Simulation summary

compound	symmetry	functional	result	experiment
monoclinic niobium dioxyfluoride	Cc	DFT-HSE06	computed smallest direct gap 3.80 eV; computed band gap with SOC 3.79 eV	NbO2F (ReO3 type, Pm-3m): optical gap = 3.1 eV (diffuse reflectance); NbO2F (alloy, Pm-3m): band gap = 3.29 eV (UV-vis diffuse reflectance)
monoclinic Re₂CuBa₄O₁₂	C2/m	DFT-HSE06	computed smallest direct gap 3.20 eV; computed band gap with SOC 3.18 eV	-
rhombohedral CuLuO₂	R3̄m	DFT-HSE06	computed smallest direct gap 4.08 eV; computed band gap with SOC 3.89 eV	-
cubic AgSr₂As	Fm3̄m	DFT-HSE06	computed smallest direct gap 0.54 eV; computed band gap with SOC 0.25 eV	-
triclinic C₈H₂₄La₂O₂₀P₄	P1̄	DFT-HSE06	computed smallest direct gap 5.35 eV; computed band gap with SOC 5.34 eV	-
orthorhombic SnCdAsP	I2₁2₁2₁	DFT-HSE06	computed smallest direct gap 0.75 eV; computed band gap with SOC 0.69 eV; computed lowest direct bandgap including spin-orbit interaction 0.69 eV	-
triclinic Mo₂CuYO₈	P1	DFT-HSE06	computed smallest direct gap 1.99 eV; computed band gap with SOC 1.73 eV	-
triclinic C₃₀H₁₈N₆O₄S₁₂	P1̄	DFT-HSE06	computed smallest direct gap 1.08 eV; computed band gap with SOC 1.06 eV	-
trigonal ZrNpSrO₆	P3̄1c	DFT-HSE06	computed smallest direct gap 3.97 eV	-
Ag2CuF6	P21/c	r2SCAN+U	computed smallest direct gap 1.05 eV	-
monoclinic C₁₀H₁₂CoN₂O₈S₂	C2/c	DFT-HSE06	computed smallest direct gap 4.14 eV	-
Ra3Cr2H12	P-3m1	DFT-r2SCAN	computed smallest direct gap 3.13 eV; computed band gap with SOC 3.09 eV	-